{"formula": "La₄Ga₂N₅", "sg": "C2/m, #12", "xc": "PBE", "average volume per atom [A^3/atom]": 18}
{"formula": "ScGaO₃", "sg": "P6₃/mmc, #194", "case": "under biaxial strain of +2% in the (0001) plane", "xc": "PBE", "average volume per atom [A^3/atom]": 12}
{"formula": "LiBiV₄O₁₂", "sg": "P1̄, #2", "case": "under 5 GPa pressure", "xc": "LDA+U", "average volume per atom [A^3/atom]": 11}
{"formula": "cubic perovskite barium metastannate", "case": "-1% [001] uniaxial strain", "xc": "CHGNet 0.3.0+D3(BJ) (machine-learned potential)", "average volume per atom [A^3/atom]": 14, "measured": "unstrained BaSnO3 (Pm-3m): volume = 13.87 Å³/atom (diffraction)"}
{"formula": "LiCo₃C", "sg": "Pm3̄m, #221", "case": "ferromagnetic order", "xc": "PBE", "average volume per atom [A^3/atom]": 10}
{"formula": "CuPt-ordered InGaSb2", "sg": "R3m", "xc": "WC", "average volume per atom [A^3/atom]": 31}
{"formula": "PtIrSi₂", "sg": "Pmn2₁, #31", "case": "under biaxial strain of -2% in the (001) plane", "xc": "LDA", "average volume per atom [A^3/atom]": 14}
{"formula": "CaCdPF", "sg": "P4/nmm, #129", "xc": "r²SCAN", "average volume per atom [A^3/atom]": 18}
{"formula": "AgCuNiAl", "sg": "F4̄3m, #216", "xc": "PET-OMat-S (machine-learned potential)", "average volume per atom [A^3/atom]": 13}
{"formula": "YGa₃", "sg": "Pm3̄m, #221", "xc": "SCAN", "average volume per atom [A^3/atom]": 19}
{"formula": "Sn₃SiGe₅C₉", "sg": "P31m, #157", "case": "under biaxial strain of -2% in the (0001) plane", "xc": "SevenNet-0 (machine-learned potential)", "average volume per atom [A^3/atom]": 13}
{"formula": "Li4Au2AlPb", "sg": "R3m", "xc": "PBE", "average volume per atom [A^3/atom]": 17}
{"formula": "ordered Hf₀.₂₅Ti₀.₇₅O₂", "sg": "Immm, #71", "case": "+2% [010] uniaxial strain", "xc": "GFN1-xTB (tight binding)", "average volume per atom [A^3/atom]": 10}
{"formula": "4H-carborundum", "sg": "P6₃mc, #186", "case": "-1% [0001] uniaxial strain", "xc": "GFN1-xTB (tight binding)", "average volume per atom [A^3/atom]": 11, "measured": "unstrained SiC (R3m): volume = 10.33 Å³/atom (diffraction)"}
{"formula": "CdHgSeTe", "sg": "Pmm2", "case": "-1% biaxial strain in the (001) plane", "xc": "r2SCAN+rVV10", "average volume per atom [A^3/atom]": 32}
{"formula": "GdScO₃ (gadolinium scandium oxide)", "sg": "P3m1, #156", "xc": "PBEsol", "average volume per atom [A^3/atom]": 12, "measured": "GdScO3 (Pnma): volume = 12.47 Å³/atom (diffraction)"}
{"formula": "ScI₂ (scandium(II) iodide)", "sg": "Fm3̄m, #225", "xc": "r²SCAN", "average volume per atom [A^3/atom]": 34}
{"formula": "MnFe₂F₉", "sg": "C2/m, #12", "xc": "PBE+U", "average volume per atom [A^3/atom]": 15}
{"formula": "Tl₂SnCl₆ (thallium hexachlorostannate)", "sg": "Fm3̄m, #225", "xc": "PET-OMAD-S (machine-learned potential)", "average volume per atom [A^3/atom]": 27, "measured": "volume = 27.53 Å³/atom (diffraction)"}
{"formula": "ZrSiO4", "sg": "P63mc", "xc": "PBEsol", "average volume per atom [A^3/atom]": 23, "measured": "ZrSiO4 (I41/amd): volume = 10.88 Å³/atom (diffraction)"}
{"formula": "Mn₅SbCo₂O₁₂", "sg": "C2/m, #12", "xc": "PBE+U", "average volume per atom [A^3/atom]": 10}
{"formula": "wurtzite cadmium(II) telluride", "xc": "LDA", "average volume per atom [A^3/atom]": 33, "measured": "CdTe (F-43m): volume = 34.01 Å³/atom (diffraction)"}
{"formula": "PtPdAu₆", "sg": "P4/mmm, #123", "case": "under biaxial strain of +2.4% in the (001) plane", "xc": "PBE", "average volume per atom [A^3/atom]": 17}
{"formula": "Ta3Nb5N8", "sg": "Imm2", "case": "-1.2% uniaxial strain along [001]", "xc": "PBE", "average volume per atom [A^3/atom]": 11}
{"formula": "AlBN₂", "sg": "P3m1, #156", "case": "under biaxial strain of -3% in the (0001) plane", "xc": "PBEsol", "average volume per atom [A^3/atom]": 8}
{"formula": "ordered W₀.₅Mo₀.₅", "sg": "P2/m, #10", "case": "under biaxial strain of +1% in the (001) plane", "xc": "PBEsol", "average volume per atom [A^3/atom]": 16}
{"formula": "Ga₂AlNAs₂", "sg": "Imm2, #44", "xc": "r2SCAN+rVV10", "average volume per atom [A^3/atom]": 18}
{"formula": "Zn₃S₂Se", "sg": "R3, #146", "xc": "Stillinger-Weber (force field)", "average volume per atom [A^3/atom]": 21}
{"formula": "ordered Sn₀.₅Ge₀.₅O₂", "sg": "P2/c, #13", "xc": "rigid-ion Morse (force field)", "average volume per atom [A^3/atom]": 11}
{"formula": "Cu₂BiS₃", "sg": "P2₁/c, #14", "xc": "PBEsol", "average volume per atom [A^3/atom]": 21}
{"formula": "Li₃CrFe₄O₈", "sg": "C2/m, #12", "xc": "PBE+U", "average volume per atom [A^3/atom]": 10}
{"formula": "Co₃Cu₂", "sg": "P3̄m1, #164", "case": "+1.2% [0001] uniaxial strain", "xc": "PBEsol", "average volume per atom [A^3/atom]": 11}